DFT results

With HSE06, we obtain for aluminum niobate (space group Cmmm, No. 65) a formation energy of -2.92 eV per atom. With HSE06, we obtain for SrGaAlS4 (space group P4/nbm, No. 125) an a-axis lattice constant of 7.491 Å, a lattice parameter c of 5.957 Å, a ρ of 3.105 g cm⁻³ and a mean NN distance of 2.388 Å. With r2SCAN, we obtain for BaTiP2O8 (space group P-3m1, No. 164) (remark: doubtful) an electron band mass of 1.29 m_0. With MACE-MPA-0 (machine-learned potential), we obtain for SnGe2SiS8 (space group P-4, No. 81) a C44 of 21.18 GPa, a Poisson's ratio (Voigt–Reuss–Hill average) of 0.233, a longitudinal wave speed cL in a polycrystal of 3.710 km/s, a transverse sound velocity vt of the polycrystalline aggregate of 2.189 km/s and a Debye temperature derived from elastic moduli of 244.6 K. Calculations on Hg3Ga3Sb2AsTe3 (space group Cm, No. 8) with r2SCAN+SOC yield a density of states N(E) averaged over approximately EF ± 0.4 eV of 0.041 states/eV per atom. With r2SCAN, we obtain for TaW2B6 (space group R-3m, No. 166) (ε_[11-20] = -0.5%, uniaxial) a mean lateral strain ε_lat of 0.152 %. Calculations on PbPtS3Se (space group C2/m, No. 12) (lattice parameters set to SnPtS3Se values) with HSE06 yield a computed min. direct gap of 0.606 eV. With HSEsol, we obtain for Hf2Ti2O (space group P-3m1, No. 164) (remark: without LO-TO splitting) a top zone-centre optical mode of 479 1/cm. Calculations on Ba4GeP (space group P4/mmm, No. 123) (sheared by +5.4% between the [110] and [001] axes) with r2SCAN+SOC yield a density of states N(E) averaged over approximately EF ± 0.2 eV of 0.627 states/eV per atom, an E(ε) − E(0) of 2.694 meV/atom and a tangential stress of 0.403 GPa. Calculations on KSrRhH6 (space group F-43m, No. 216) (+3% (110) biaxial strain) with r2SCAN yield an atomic volume of 13.4 Å³ per atom. Calculations on Y2LuAlO6 (space group R-3, No. 148) (+1% (10-10) biaxial strain) with r2SCAN yield an atomic volume of 12.3 Å³ per atom. With PBEsol, we obtain for Sc2Te (space group I4/mmm, No. 139) (-1.5% (001) biaxial strain) an atomic volume of 21.5 Å³ per atom. Calculations on germanium dioxide (space group C2/c, No. 15) with r2SCAN yield a ρ of 4.318 g cm⁻³, a mean NN distance of 1.742 Å, an a-axis lattice constant of 14.13 Å, a b-axis length of 4.930 Å, a lattice parameter c of 8.709 Å and a conventional-cell β of 127.3 deg. Experimentally, GeO2 (phase not stated) has a density of 4.228 g/cm³ (given as specific gravity). Calculations on Sc2Si3Ge (space group R-3m) (on the lattice of Sc2Al3Ge) with OFR2 (remark: doubtful) yield a density of states N(E) averaged over approximately EF ± 0.2 eV of 0.900 states/eV per atom. With PET-OMat-S (machine-learned potential), we obtain for strontium nitride bromide (space group R3m, No. 160) an atomic volume of 25.1 Å³ per atom. In the lab, Sr2NBr (R-3m) shows a volume of 24.37 Å³/atom (diffraction). With AM05, we obtain for Pd2Si (space group P-62m) an atomic volume of 13.8 Å³ per atom. When it is measured, the volume is 13.94 Å³/atom (diffraction).